Formula & Symmetry & Case & Method & Remark & Electron affinity [eV] & measured \\
\hline
ordered Sn$_{0.5}$Ge$_{0.5}$Se$_{0.25}$S$_{1.75}$ & - & nanosheet & PBE+D3(BJ) & doubtful & 5.54 & - \\
ordered Sb$_2$Se$_{1.5}$Te$_{1.5}$ & Cm & nanosheet, 1 layer thick & LDA & doubtful & 4.54 & - \\
ordered W$_{0.5}$Mo$_{0.5}$O$_3$ & Amm2 & nanosheet, 2 layers thick & HSE06 & doubtful & 9.58 & - \\
CaAl$_2$Ge$_2$ & P$\bar{3}$m1 & (11$\bar{2}$0) face, d$_{slab}$ = 8.4 Å & PBEsol+D3(BJ) & - & 3.52 & - \\
β-gallium oxide & - & (100) face, d$_{slab}$ = 6.0 Å & LDA & - & 5.24 & electron affinity 4 eV (single crystal, (100) face, photoemission spectroscopy) \\
zinc-blende SiGe & F-43m & (110) surface, 15.7 Å film, hydrogen-capped & HSE06@PBE & - & 3.30 & - \\
ordered Mg$_{0.5}$Zn$_{0.5}$Se & R3m & (11$\bar{2}$0) face, d$_{slab}$ = 4.1 Å & PBE0@PBE & - & 2.75 & - \\
rocksalt magnesium sulfide & Fm$\bar{3}$m & (001) face, d$_{slab}$ = 10.4 Å & PBEsol & - & 2.69 & - \\